Computed values

La3MnAlS7 in P63 (spins alternating (0001) planes) was studied in r²SCAN, where its net magnetization equals 0.00 μB/atom.
tetragonal TiCo4Al3 in I4/mmm, #139 was studied in r²SCAN, where its net magnetization equals 0.17 μB/atom.
monoclinic Hg3Zn2Se5 in Cm, #8 was studied in Stillinger-Weber (force field), where its volume equals 25.8 Å³ per atom.
trigonal TaSiGe in P3112, #151 (-1.6% uniaxial strain along [0001]) was studied in r2SCAN+SOC, where its volume equals 15.0 Å³ per atom.
orthorhombic gallium tantalate in Pnc2, #30 was studied in HSE06, where its computed Eg equals 5.06 eV. Experimentally, GaTaO4 (P2/c) has a band gap of 4.61 eV (powder, diffuse reflectance).
Within B1WC, orthorhombic SAsF3 in Pnma, #62 is found to have a computed direct band gap of 3.720 eV.
Within r²SCAN, K6O2ClBr in Cmmm is found to have a me* of 0.41 m_0.
Within AM05, V3Ir2 in P4/mmm (remark: doubtful: it includes the strain energy of another functional's geometry) is found to have an E_f of -0.39 eV per atom.